formula & symmetry & system & observed & theory & remark & result \\
\hline
chlorargyrite (silver chloride) & - & - & - & GLLB-SC & - & hole effective mass m$_h$* harmonically averaged over directions 0.753 m₀ \\
half-Heusler titanium nickel tin & - & - & highest zone-centre phonon = 255 cm⁻¹ (Raman spectroscopy) & LDA & without LO-TO splitting & highest Γ-point phonon frequency 264 1/cm \\
CoSn2 & I4/mcm & +1.5% biaxial strain in the (001) plane & - & PET-OMat-S (machine-learned potential) & - & lowest ω$_{opt}$(Γ) (< 0 if imaginary) 93.82 1/cm \\
chromium thiophosphate & - & 2D form, in-plane strain: +1%, biaxial & - & rVV10 & - & VBM depth below vacuum 5.8 eV \\
hafnium diselenide & - & 2D form, in-plane strain: -1%, biaxial & - & r2SCAN+SOC & - & E$_{vac}$ − E$_{CBM}$ 5.5 eV \\
L12-ordered AgAu$_3$ & - & - & - & r²SCAN & - & DOS near E$_F$ (about ±0.2 eV) 0.258 states/eV per atom; average v$_F$ 10.73 10⁵ m/s \\
CsI & Fm-3m & -3% biaxial strain in the (001) plane & - & GGA-PBEsol & - & hole effective mass m$_h$* harmonically averaged over directions 0.977 m₀; E(ε) − E(0) 10.15 meV atom⁻¹; half-trace of the in-plane stress tensor (compression negative) -1.042 GPa \\
monoclinic Cl2 In1 P2 V1 & Pm, no. 6 & +1% biaxial strain in the (100) plane, other dimensions held & - & rev-vdW-DF2 & - & net magnetization 0.3 μB per atom \\
Ba2ZrTiO6 & P4/mmm & -1% uniaxial strain along [110] & - & GGA-PBEsol & - & lattice parameter a 5.727 Å; unit-cell parameter c 4.111 Å; volumetric mass density 6.277 g/cm3; mean nearest-neighbour distance 2.168 Å; shortest bond length from Ti to its first coordination sphere 1.945 Å; distance from Ti to its farthest first-shell neighbor 2.055 Å \\
Hf$_2$ZrO$_6$ & P$\bar{3}$m1, trigonal & - & - & RPBE & - & theoretical direct band gap 3.749 eV \\
ordered In$_{0.75}$Ga$_{0.25}$Se & I$\bar{4}$2m, tetragonal & (001) plane strained biaxially by +0.5% & - & LDA & - & E(ε) − E(0) 0.241 meV atom⁻¹; half-trace of the in-plane stress tensor (compression negative) 0.311 GPa \\
ordered Ti$_{0.5}$Zr$_{0.5}$SiO$_4$ & I$\bar{4}$m2, tetragonal & - & - & GGA-PBE & doubtful & CBM effective mass 3.81 m₀ \\
CsCl-type LiHg & - & - & - & GGA-PBEsol & without LO-TO splitting & highest Γ-point phonon frequency 280 1/cm \\
PtPd$_2$NiSi$_4$ & Pm, monoclinic & - & - & GGA-PBE & - & DOS near E$_F$ (about ±0.2 eV) 0.304 states/eV per atom \\
AlInO$_3$ & P6$_3$/mmc, hexagonal & constrained to the ScInO$_3$ lattice & - & GGA-PBEsol & - & theoretical direct band gap 1.460 eV \\
SrSnO3 & P3m1 & - & - & MACE-MPA-0 (machine-learned potential) & - & ΔE$_f$ -2.0 eV per atom \\
ordered WSe$_{1.5}$Te$_{0.5}$ & - & 2D form & - & RPBE & doubtful & VBM depth below vacuum 4.6 eV \\
rock-salt lithium chloride & - & (001) plane strained biaxially by -2% & - & GGA-PBEsol & - & hole effective mass m$_h$* harmonically averaged over directions 1.050 m₀; E(ε) − E(0) 3.113 meV atom⁻¹; half-trace of the in-plane stress tensor (compression negative) -1.615 GPa \\
TaTiCN & P4/mmm & +3.6% shear strain between [001] and [100] & - & PET-MAD-S 1.6 (machine-learned potential) & - & E(ε) − E(0) 5.610 meV atom⁻¹; shear stress 4.836 GPa \\
hexagonal copper(II) selenide & - & (0001) plane strained biaxially by -1.6% & - & GGA-PBEsol & - & DOS near E$_F$ (about ±0.4 eV) 0.299 states/eV per atom; E(ε) − E(0) 7.109 meV atom⁻¹; half-trace of the in-plane stress tensor (compression negative) -3.623 GPa \\
actinium nitride & P6$_3$mc, hexagonal & (0001) plane strained biaxially by +1.5% & - & r²SCAN & - & theoretical direct band gap 0.893 eV \\
ordered Cd$_{0.75}$Zn$_{0.25}$Te & Cm, monoclinic & (001) plane strained biaxially by +3% & - & GGA-PBEsol & - & mean atomic volume 33 Å3/atom \\
Sb$_2$Hf$_2$O$_7$ & Fd$\bar{3}$m, cubic & - & - & HSE06@PBE & - & theoretical energy band gap 3.3 eV \\
ordered Mg$_{0.5}$Zn$_{0.5}$O & C2/m, monoclinic & under an applied pressure of 10 GPa & - & rigid-ion Morse (force field) & - & mean atomic volume 9 Å3/atom \\